Simulation summary

According to GGA-PBEsol, a neutral potassium-on-rubidium antisite defect in RbKMgH4 (I4mm) (supercell of 63 atoms) has a computed widest gap in the density of states around EF of 3.221 eV and a computed energy of the lowest unoccupied state relative to the highest occupied state of 3.221 eV.

According to HSE06 hybrid DFT, sulfur on the selenium site (site 2 of 2) in Tl2Se3 (P-1) (on 1 of 18 sublattice sites) has a computed widest gap in the density of states around EF of 1.074 eV and a computed energy of the lowest unoccupied state relative to the highest occupied state of 1.074 eV.

At the r2SCAN meta-GGA level, a neutral Sc-on-Al antisite (site 2 of 2) in Sc3GaAl2N6 (Pm) (24-atom cell) shows a computed widest gap in the density of states around EF of 1.166 eV and a computed energy of the lowest unoccupied state relative to the highest occupied state of 1.166 eV.

According to vdW-DF, zinc on the magnesium site in CsMg4Bi3 (P4/mmm) (on 1 of 16 sublattice sites) has a computed widest gap in the density of states around EF of 0.683 eV and a computed energy of the lowest unoccupied state relative to the highest occupied state of 0.683 eV.

According to HLE17, Zn3Se2Te (C222) has a computed widest gap in the density of states around EF of 1.934 eV and a computed energy of the lowest unoccupied state relative to the highest occupied state of 1.934 eV.

At the HSE06 hybrid DFT level, a neutral arsenic vacancy (site 5 of 5) in ordered GaP0.375As0.625 (Cm) (supercell of 32 atoms) shows a computed widest gap in the density of states around EF of 0.327 eV and a computed energy of the lowest unoccupied state relative to the highest occupied state of 0.000 eV.

According to HSE06 hybrid DFT, a neutral In vacancy (site 3 of 4) in In4Al3AsSb6 (Cm) (42-atom cell) has a computed widest gap in the density of states around EF of 0.691 eV and a computed energy of the lowest unoccupied state relative to the highest occupied state of 0.000 eV.

At the r²SCANh level, Fr11RbH4Cl8 (P3m1) shows a computed widest gap in the density of states around EF of 3.631 eV and a computed energy of the lowest unoccupied state relative to the highest occupied state of 3.631 eV.

At the r2SCAN meta-GGA level, Si substituting for Mg in NiAs-type MgTe (P63/mmc) (6.25% Si) shows a computed widest gap in the density of states around EF of 1.228 eV and a computed energy of the lowest unoccupied state relative to the highest occupied state of 1.228 eV. Experimentally, undoped MgTe (phase not stated) has a band gap of 3.5 eV (approximate).

According to HSE06 hybrid DFT, gold on the zinc site in ZnN6 (C2) (x_Au = 12.5%) has a computed widest gap in the density of states around EF of 2.466 eV, a computed energy of the lowest unoccupied state relative to the highest occupied state of 1.530 eV, a total spin magnetic moment of the cell of 1 μB and a largest single-site spin moment (m_max) of 0.435 μB.

At the HSE06 hybrid DFT level, lutetium on the scandium site in a sheet of ScI3 (on 1 of 8 sublattice sites) shows a computed widest gap in the density of states around EF of 3.388 eV and a computed energy of the lowest unoccupied state relative to the highest occupied state of 3.388 eV.

At the GGA-PBEsol level, ordered Mg0.5Zn0.5Se (Pmc21) shows a computed widest gap in the density of states around EF of 1.812 eV and a computed energy of the lowest unoccupied state relative to the highest occupied state of 1.812 eV.

According to r²SCAN+D3(BJ), neutral oxygen at an interstitial site in ordered In0.875Ga0.125Se0.75S0.25 (Pm) (supercell of 32 atoms) has a computed widest gap in the density of states around EF of 1.145 eV and a computed energy of the lowest unoccupied state relative to the highest occupied state of 1.145 eV.

At the PBEsol0 level, a neutral chlorine self-interstitial in K3YCl6 (R-3) (supercell of 30 atoms) shows a computed widest gap in the density of states around EF of 4.260 eV, a computed energy of the lowest unoccupied state relative to the highest occupied state of 2.696 eV, a total spin magnetic moment of the cell of 1 μB and a largest single-site spin moment (m_max) of 0.443 μB.

At the HSE06 hybrid DFT level, indium on the magnesium site in MgO2 (Pa-3) (x_In = 6.25%) shows a computed widest gap in the density of states around EF of 3.799 eV, a computed energy of the lowest unoccupied state relative to the highest occupied state of 3.799 eV, a total spin magnetic moment of the cell of 1 μB and a largest single-site spin moment (m_max) of 0.428 μB. Experimentally, MgO2 (Pa-3) has an optical gap of 4.41 eV (nanostructure, UV-Vis absorption).

According to PBE0, a neutral oxygen vacancy (site 1 of 6) in MgZnSn3O8 (Cm) (supercell of 26 atoms) has a computed widest gap in the density of states around EF of 3.173 eV and a computed energy of the lowest unoccupied state relative to the highest occupied state of 3.173 eV.